Calculated properties

| crystal | space group | system | theory | result | lab value |
|---|---|---|---|---|---|
| AlPO4 | P63mc | +2.4% biaxial strain in the (0001) plane | DFT (PBE) | cell length a 5.464 angstrom; cell length c 8.544 angstrom; ρ_calc 1.833 g/cc; average nearest-neighbour interatomic distance 1.571 angstrom; shortest Al–neighbor distance in the first coordination shell 1.741 angstrom; longest Al–neighbour distance in the first coordination sphere 1.767 angstrom | unstrained AlPO4 (phase not stated): density = 2.56 g/cm³ (296 K) |
| Ta2Se8I | I422 | - | DFT (PBE) | cell length a 9.769 angstrom; cell length c 12.97 angstrom; ρ_calc 6.012 g/cc; average nearest-neighbour interatomic distance 2.544 angstrom; shortest I–neighbor distance in the first coordination shell 3.317 angstrom; longest I–neighbour distance in the first coordination sphere 3.317 angstrom | a = 9.531, c = 12.824 Å (295 K) |